{"compound": "ZrNbRu2Si2", "space_group": "Pm", "system": "+2% biaxial strain in the (010) plane, other dimensions held", "method": "r2SCAN", "mean distance to the nearest neighbour [Å]": 2.571, "shortest distance from Si to its first shell of neighbours [Å]": 2.428, "longest distance from Si to its first shell of neighbours [Å]": 2.822}
{"compound": "CeIrAs", "space_group": "P6₃/mmc, hexagonal", "system": "lattice parameters set to CeNiAs values", "method": "HSE03", "calculated band gap [eV]": 0.00}
{"compound": "Ba₂BiTaO₆", "space_group": "I4/m, tetragonal", "system": "uniaxially strained by -1.2% along [001]", "method": "LDA", "mean transverse strain [%]": 0.366}
{"compound": "ordered Al₀.₂₅Ga₀.₇₅N", "space_group": "P3m1, trigonal", "method": "r2SCAN", "calculated smallest direct gap [eV]": 2.801, "lab value": "Al0.25Ga0.75N (alloy, P63mc): band gap = 3.95 eV (film, 106 nm, 300 K, spectroscopic ellipsometry)"}
{"compound": "Ta₂Mo₂Co₁₁Ni", "space_group": "Amm2, orthorhombic", "method": "PBE", "remark": "doubtful: it includes the strain energy of another functional's geometry", "formation energy [eV/atom]": -0.11}
{"compound": "CaAl₂TiO₆", "space_group": "I4̄2m, tetragonal", "method": "SevenNet-l3i5 (machine-learned potential)", "formation energy [eV/atom]": -2.84}
{"compound": "Sb₂Se₂Te", "system": "nanosheet", "method": "r2SCAN", "remark": "doubtful", "electron affinity [eV]": 4.63}
{"compound": "InScGaAlSe₆", "space_group": "R3, rhombohedral", "method": "PBE", "calculated smallest direct gap [eV]": 0.811}
{"compound": "TaNb4N5", "space_group": "R-3m", "system": "at 8 GPa", "method": "PBE", "density of states within about 0.2 eV of the Fermi level [states/eV per atom]": 0.436}
{"compound": "CdGeI₄", "system": "nanosheet", "method": "PET-OMat-S (machine-learned potential)", "remark": "without LO-TO splitting", "highest zone-center phonon frequency [cm-1]": 164}
{"compound": "BaCoWSnO6", "space_group": "F-43m", "method": "SevenNet-l3i5 (machine-learned potential)", "volume [Å³/atom]": 13.5}
{"compound": "ordered Mg₀.₅Zn₀.₅O", "space_group": "P4̄m2, tetragonal", "system": "sheared by +3% between the [100] and [001] axes", "method": "PBE", "static dielectric constant": 7.8}